## Na$_3$AlTe$_3$ (C2/c, monoclinic)
r²SCAN+rVV10 results
E$_{form}$: -0.94 eV/atom

## MoN on nitride planes Al·Al·Al·Al·Al·Ga on GaN at +0% strain, In in channel plane 2
Our DFT code (PBE) results
remark: planes in order from the GaN
n$_s$: 21.2 10¹²/cm²
average potential barrier height: 1.50 eV
minimum buckling height of the nitride planes: 0.58 angstrom
depth of the electron gas: 3.78 angstrom
energy splitting between quantized subbands: 0.825 eV

## NbNi$_4$Ir (F$\bar{4}$3m, cubic)
GGA-PBE results
net spin moment: 0.16 Bohr magnetons per atom

## LaThIr$_2$ (Pmmn, orthorhombic)
GGA-PBE results
net spin moment: 0.00 Bohr magnetons per atom

## Sr$_3$Pd$_2$As$_3$ (Cmcm, orthorhombic)
r²SCAN results
density: 5.91 g/cm^3
energy relative to competing phases: 28 meV/atom
cohesive energy per atom: 3.88 eV/atom
DOS at E$_F$: 0.29 per eV per atom

## K$_2$PdP$_2$ (Cmcm, orthorhombic)
r²SCAN+rVV10 results
E$_{form}$: -0.62 eV/atom

## HgSeSO$_7$ (P2$_1$/c, monoclinic), pair: S Se
a learned potential results
machine-learned potential energy difference, lowest competing ordering minus the given structure, in cells relaxed by that potential and not by DFT (smallest cells, or any size if clearly below that structure): 1 meV/atom

## AuOF (100) (P2$_1$/c, monoclinic)
r²SCAN+rVV10 results
ionisation energy I at the semilocal level: 8.63 eV
χ (semilocal DFT): 7.43 eV

## Si: silicon with 3 P added and 4 Si removed, in charge state +1, structure f8a05c
Our DFT code (PBEsol) results
energy change from the start: 0.17 eV

## Y2Ru2SnC (Immm)
GGA-PBEsol results
E$_{form}$: -0.38 eV/atom

## B20 PtGa, compare: structure
GGA-PBEsol results
volume V from the PBE functional revised for solids (PBEsol): 14.73 Å^3/atom
E$_f$ (PBEsol): -0.664 eV/atom
expt.: formation enthalpy -114.6 kJ/mol (298 K, direct synthesis calorimetry)

## ZrHg (110) (P4/mmm, tetragonal)
r²SCAN+rVV10 results
vacuum work function: 3.97 eV

## PbOF (P$\bar{4}$m2, tetragonal)
HSE results
theoretical E$_g$ (direct): 0.79 eV

## SrZnSb$_2$ (P4/nmm, tetragonal)
r²SCAN+rVV10 results
V/N: 27.5 Å^3/atom
expt.: SrZnSb2 (Pnma): volume 28.08 Å³/atom (diffraction)

## 10 nm Si with [P] = 4×10²⁰ cm⁻³ on a background of [B] = 1×10¹⁸ cm⁻³ (anneal: 1250 °C, 0.15 s, interstitial multiplier 0.4)
VASP (LDA) results
drive-in length: 28.3 nm
R$_{sheet}$: 282 Ω/sq
abruptness at the junction: 3.26 nm/decade
active surface doping concentration: 18.0 10¹⁹ cm⁻³

## K$_2$TiF$_6$ (P6$_3$mc, hexagonal)
HSE results
theoretical E$_g$ (direct): 7.21 eV